Simulation summary

| Formula | Space group | Case | Method | Remark | Result | experiment |
|---|---|---|---|---|---|---|
| Ca3SeTe2 | P-3m1, #164 | - | HSE | - | calculated minimum vertical band gap 3.355 eV | - |
| AgPF4 | P4/mmm, #123 | - | PBEsol+D3(BJ) | - | calculated minimum vertical band gap 1.321 eV | - |
| Ba2Sr2P2O | I4/mmm, #139 | +1% biaxial strain in the (001) plane | GW (G0W0@r2SCAN) | - | calculated minimum vertical band gap 1.524 eV | - |
| ordered Mg0.75Cd0.25O | C2/m, #12 | - | DD-r2SCANH | - | calculated minimum vertical band gap 5.883 eV | - |
| Rb2NaTeH | P4/mmm, #123 | - | r²SCAN | - | calculated minimum vertical band gap 2.135 eV | - |
| B1 indium nitride | - | -2.4% biaxial strain in the (110) plane | HSE | - | calculated minimum vertical band gap 2.043 eV; E_strain 18.71 meV/atom; average in-plane normal stress (+ tensile, − compressive) -10.29 GPa | unstrained InN (P63mc): band gap 0.7 eV (300 K, direct) |
| HfSiO4 | P63mc | on the lattice of TiSiO4 | GW (G0W0@HSE06) | - | calculated minimum vertical band gap 7.652 eV | - |
| Be2GeTiP4 | I-4, #82 | on the lattice of Be2GeSiP4 | LAK | - | calculated minimum vertical band gap 1.570 eV | - |
| Sn2ZrSe6 | R-3 | -2.4% biaxial strain in the (0001) plane | HSE06+D3(BJ) | - | calculated minimum vertical band gap 1.242 eV; E_strain 11.80 meV/atom; average in-plane normal stress (+ tensile, − compressive) -3.319 GPa | - |
| Mg2SiO4 (magnesium orthosilicate) | Cmc2_1, #36 | - | DD-PBE0+SOC | - | calculated minimum vertical band gap 8.305 eV | Mg2SiO4 (forsterite, Pnma): band gap 8.8 eV (298 K, approximate value) |
| CdHgIn2F10 | P-1, #2 | - | LDA | - | calculated minimum vertical band gap 2.009 eV | - |
| SnS2 (tin disulfide) | Fd-3m, #227 | - | r²SCAN | - | calculated minimum vertical band gap 1.606 eV | SnS2 (P-3m1): smallest direct gap 2.88 eV (optical measurement) |
| MgTiF6 (magnesium hexafluorotitanate) | R-3, #148 | - | r²SCAN | - | calculated minimum vertical band gap 5.191 eV | - |
| MgZn3SSe3 | Cm, #8 | - | r²SCAN | - | calculated minimum vertical band gap 2.236 eV | - |
| AlCl3 (aluminum chloride) | R-3, #148 | at 1.5 GPa | HSE06+D3 | - | calculated minimum vertical band gap 7.002 eV | - |
| In4GaPAs4 | R3m, #160 | +3% biaxial strain in the (0001) plane | GGA-PBEsol | doubtful: the gap is so narrow that the bands may be crossed or inverted | calculated minimum vertical band gap 0.129 eV | - |